DFT results

With HSEsol, we obtain for In$_{2}$CuO$_{4}$ [Fd$\bar{3}$m] a computed energy band gap of 0.0 eV. Calculations on GeBiSb$_{3}$Te$_{7}$ [P3m1] with rev-vdW-DF2 yield a cell length a of 4.325 Å, a cell length c of 23.75 Å, a ρ$_{calc}$ of 6.649 g/cc, a mean nearest-neighbor separation of 3.043 Å, a smallest first-neighbour distance of antimony of 3.026 Å and a maximum distance from Sb to its first-shell neighbors of 3.197 Å. With PBE, we obtain for ScBP$_{2}$ [C2/m] a mean atomic volume of 15 A^3/atom. With SevenNet-0 (machine-learned potential), we obtain for Nb$_{3}$Ti$_{5}$ [Pm] (remark: without LO-TO splitting) an ω$_{max}$(Γ) of 162 cm⁻¹. Calculations on MoWSe$_{2}$Te$_{2}$ [P3m1] (-1% (0001) biaxial strain) with HSE06@PBE yield a computed energy band gap of 1.0 eV. Calculations on InLiO [P-42m] with PBEsol yield a formation energy from the elements of -1.0 eV/atom. With PBEsol, we obtain for Ga$_{4}$Cl$_{7}$ [R$\bar{3}$m] (under 4 GPa) a CBM effective mass of 0.48 m₀. Calculations on CuP2BiSe6 [P-31c] (+0.75% uniaxial strain along [11-20]) with MACE-MPA-0+D3(BJ) (machine-learned potential) yield a mean atomic volume of 24 A^3/atom. Experiment gives unstrained CuP2BiSe6 (P-31c) a volume of 24.57 Å³/atom (293 K, diffraction). With r2SCAN+rVV10, we obtain for Ge$_{2}$C$_{3}$ [R3m] a mean density of states in a window of roughly ±0.2 eV centred on E$_{F}$ of 0.121 states/eV per atom. Calculations on Co$_{9}$PrP$_{5}$ [P6$_{3}$/mmc] with PBE yield a formation energy from the elements of -0.7 eV/atom. With r2SCAN+D3(BJ), we obtain for NbGe$_{2}$Sb [P3m1] (keeping the VGe$_{2}$Sb lattice) a mean nearest-neighbor separation of 2.633 Å and an average first-shell bond length around the Nb site of 2.712 Å. Calculations on Ga$_{3}$InAs$_{3}$Sb [Amm2] with SevenNet-0 (machine-learned potential) (remark: without LO-TO splitting) yield an ω$_{max}$(Γ) of 211 cm⁻¹.